First-principles data

At the PET-OMat-S (machine-learned potential) level, CaCoC in P4/nmm (remark: without LO-TO splitting) shows an ω_max(Γ) of 574 cm^-1.
According to r2SCAN meta-GGA, MnAu3 in I4/mmm (remark: not the ground state; without LO-TO splitting) has an ω_max(Γ) of 160 cm^-1.
According to GGA-PBEsol, CrIr2Sn in Fm-3m (remark: without LO-TO splitting) has an ω_max(Γ) of 213 cm^-1.
According to MACE-MPA-0 (machine-learned potential), SbB3N2P2 in P3m1 (remark: doubtful: it relaxed to a cell whose proportions differ from the given one's by over 8%; without LO-TO splitting) has an ω_max(Γ) of 768 cm^-1.
According to GGA-PBEsol, NaBaAgHfS4 in I-4 (remark: without LO-TO splitting) has an ω_max(Γ) of 367 cm^-1.
At the GGA-PBEsol level, Ag2CdSnTe4 in I-42m (remark: without LO-TO splitting) shows an ω_max(Γ) of 180 cm^-1.
At the GGA-PBEsol level, PuFe3B2 in P6/mmm (remark: doubtful; without LO-TO splitting) shows an ω_max(Γ) of 685 cm^-1.
According to SevenNet-0 (machine-learned potential), Tl2PbGe2Te4 in C2/m (remark: without LO-TO splitting) has an ω_max(Γ) of 155 cm^-1.
At the SevenNet-l3i5 (machine-learned potential) level, LaIrNbO6 in P-31c (remark: without LO-TO splitting) shows an ω_max(Γ) of 652 cm^-1.
At the GGA-PBEsol level, TiV4Mo in F-43m (remark: without LO-TO splitting) shows an ω_max(Γ) of 395 cm^-1.
At the PET-OMat-S (machine-learned potential) level, PdBiSn in R3m (remark: without LO-TO splitting) shows an ω_max(Γ) of 133 cm^-1.
At the GGA-PBEsol level, Mg4LaGa3 in P4/mmm (remark: without LO-TO splitting) shows an ω_max(Γ) of 276 cm^-1.
At the rev-vdW-DF2 level, AsCl3 in R-3 (at 2 GPa) (remark: without LO-TO splitting) shows an ω_max(Γ) of 355 cm^-1.
According to PET-MAD-S 1.6 (machine-learned potential), B4PBiSb2 in Pmm2 (remark: without LO-TO splitting) has an ω_max(Γ) of 685 cm^-1.
At the GGA-PBEsol level, Bi2S2Te in Immm (remark: without LO-TO splitting) shows an ω_max(Γ) of 207 cm^-1.
According to r2SCAN meta-GGA, Mg2Si in Fm-3m (+2.4% uniaxial strain along [111]) (remark: without LO-TO splitting) has an ω_max(Γ) of 288 cm^-1. Experiment gives unstrained Mg2Si (Fm-3m) a highest zone-centre phonon of 267 cm⁻¹ (at 300 K).